Calculations on a neutral S-on-Se antisite in Pb2SSe in P3m1 (36-atom cell) with HSE yield a calculated widest gap in the density of states around E_F of 1.692 eV and a calculated HOMO-LUMO gap of 1.692 eV. Measurements on undoped PbS0.5Se0.5 (alloy, Fm-3m) find a band gap of 0.33 eV (300 K).